Computed values

1. YGaN2 (P-4m2, no. 115): PET-OMAD-S (machine-learned potential) bulk modulus B0 136 GPa
2. AlBaSiH (P3m1, no. 156), -2.4% uniaxial strain along [0001]: PBEsol bulk modulus B0 56 GPa
3. nickel hydride (NiH) (Fm-3m, no. 225): PET-OMAD-S (machine-learned potential) bulk modulus B0 240 GPa; vs measured: bulk modulus = 191 GPa (gamma2, fcc metal lattice with octahedral H (rocksalt), powder, 300 K, x-ray diffraction equation of state)
4. HgZn2Te3 (I-4m2): PBEsol bulk modulus B0 47 GPa
5. double perovskite Ba2MgWO6 (Fm-3m): PBEsol bulk modulus B0 135 GPa; vs measured: bulk modulus = 137 GPa (powder, high-pressure equation of state)
6. dicobalt phosphide (Co2P) (Fm-3m, no. 225): PBEsol bulk modulus B0 248 GPa
7. CuZnY2 (Fm-3m, no. 225): PBEsol bulk modulus B0 72 GPa
8. wurtzite cadmium selenide, at 1 GPa: PBEsol bulk modulus B0 57 GPa; vs measured: CdSe (P63mc) at ambient pressure: bulk modulus = 53.4 GPa
9. bcc sodium, at 2 GPa: PET-OMAD-S (machine-learned potential) bulk modulus B0 15 GPa; vs measured: Na (Im-3m) at ambient pressure: bulk modulus = 6.3 GPa (299 K, direct isothermal compression)
10. mercuric fluoride (HgF2) (Fm-3m, no. 225): PBE bulk modulus B0 87 GPa; vs measured: bulk modulus = 94.4 GPa (powder, high-pressure X-ray diffraction)
11. Al6TiTa (Cmmm, no. 65): EAM (force field) bulk modulus B0 96 GPa
12. YRbTe2 (R-3m, no. 166): PBEsol bulk modulus B0 30 GPa
13. Pb2SnLa (P4/mmm, no. 123): PET-OMAD-S (machine-learned potential) bulk modulus B0 48 GPa
14. YCu (Pm-3m): PBEsol bulk modulus B0 78 GPa; vs measured: bulk modulus = 70.5 GPa (single crystal, from single-crystal elastic constants)
15. Be (P63/mmc): PET-OMAD-S (machine-learned potential) bulk modulus B0 119 GPa; vs measured: bulk modulus = 114.4 GPa (hcp, 298 K, self-consistent average of single-crystal elastic constants)
16. Ni2Sc (Fd-3m, no. 227): PET-OMAD-S (machine-learned potential) bulk modulus B0 146 GPa
17. AuAg3Mg4Sb4 (P-43m, no. 215): PBEsol bulk modulus B0 70 GPa
18. B2 AuMg (Pm-3m, no. 221): r2SCAN bulk modulus B0 92 GPa
19. half-Heusler PtScSb (F-43m, no. 216): PBEsol bulk modulus B0 126 GPa
20. CsCl-type CuPd: PBEsol bulk modulus B0 185 GPa
21. SnPdAuIn (P3m1, no. 156): SevenNet-0 (machine-learned potential) bulk modulus B0 79 GPa
22. VNb2CN2 (P-6m2): PBEsol bulk modulus B0 317 GPa
23. ordered In0.5Ga0.5As0.5Sb0.5 (P4mm, no. 99): PBEsol bulk modulus B0 46 GPa
24. Ag2LiSi (Fm-3m, no. 225): PBEsol bulk modulus B0 94 GPa
25. SnGaSrH (P3m1, no. 156): PET-OMAD-S (machine-learned potential) bulk modulus B0 42 GPa
26. cubic barium chloride: LDA bulk modulus B0 39 GPa; vs measured: BaCl2 (Pnma): bulk modulus = 47.2 GPa
27. VTaCN (P-6m2, no. 187): PBEsol bulk modulus B0 268 GPa
28. PtZrGe (F-43m, no. 216): LDA bulk modulus B0 167 GPa
29. rock-salt tantalum carbide, at 8 GPa: PET-OMAD-S (machine-learned potential) bulk modulus B0 338 GPa; vs measured: TaC (Fm-3m) at ambient pressure: bulk modulus = 330 GPa (298 K, isothermal)
30. TaNbC2 (P-6m2): r2SCAN bulk modulus B0 292 GPa
31. 3C-silicon carbide (F-43m, no. 216), +1% uniaxial strain along [110]: PBEsol bulk modulus B0 216 GPa; vs measured: unstrained SiC (β (cubic), F-43m): bulk modulus = 224 GPa
32. GeSiC2 (P-4m2), +1% uniaxial strain along [001]: PBEsol bulk modulus B0 200 GPa